Calculated properties

According to DFT (PBEsol), Al8As7Sb in Pm (remark: doubtful) has a static dielectric constant κ of 11.9.
At the PBE+rVV10L level, TiAl2NbCo8 in R3m, No. 160 shows an average DOS within approximately ±0.4 eV of the Fermi level of 1.262 states/eV per atom, a spin polarisation in the vicinity of the Fermi level of -34.48 % and a largest on-site spin moment of 1.029 μ_B.
According to DFT (PBEsol), Pt2Pd2GeNi in Pmmm has an E_f of -0.10 eV per atom.
According to SevenNet-0 (machine-learned potential), Sr2CaHf2O7 in I4mm, No. 107 has a min. optical phonon freq. at Γ (imag. as negative) of -116.4 1/cm.
At the DFT (PBE) level, GePb2 in I-4m2, No. 119 shows an elastic tensor component C33 of 38.90 GPa and an elastic tensor component C44 of 15.85 GPa.
At the DFT (PBEsol) level, Bi2O2Se in I4/mmm (+1.2% biaxial strain in the (110) plane) shows a lattice strain perpendicular to the (110) planes of -0.677 %.
According to DFT (PBEsol), Na5LiSe6 in P-62m, No. 189 (remark: doubtful: the k-mesh, or the interpolation on it, may be too coarse) has an average DOS within approximately ±0.4 eV of the Fermi level of 0.288 states/eV per atom.
At the DFT (PBEsol) level, ferroelectric LiNbO3 in R3c shows a shear modulus (VRH average) of 66.79 GPa, a polycrystalline Young's modulus (Hill) of 168.1 GPa, an elastic tensor component C11 of 201.9 GPa, an elastic tensor component C12 of 61.36 GPa, an elastic tensor component C13 of 70.98 GPa and an elastic tensor component C33 of 236.4 GPa. As measured, it has a shear modulus of 66.2 GPa (trigonal, single crystal, 293 K, Hill average of single-crystal constants, adiabatic, resonance), a Young's modulus of 170 GPa, a C11 of 203 GPa (single crystal), a C12 of 53 GPa (trigonal, single crystal, 298 K), a C13 of 75.2 GPa (single crystal, constant electric field) and a C33 of 242.4 GPa (single crystal).
According to DFT (LDA), wurtzite indium phosphide in P63mc, No. 186 has a volume per atom of 24.9 Å3/atom. When InP (F-43m) is measured, the volume is 25.41 Å³/atom (diffraction).
According to DFT (PBEsol), Sc3InN4 in R-3m has a calculated smallest valence-to-conduction band gap at the same k-point of 1.580 eV.
According to optB88-vdW, α-alumina in R-3c, No. 167 (-3.6% biaxial strain in the (0001) plane) has a volume per atom of 8.4 Å3/atom. When unstrained Al2O3 (R-3c) is measured, the volume is 8.48 Å³/atom (diffraction).
At the WC level, c-boron nitride shows a directional harmonic mean hole mass ⟨1/m_h*⟩⁻¹ of 0.521 mₑ.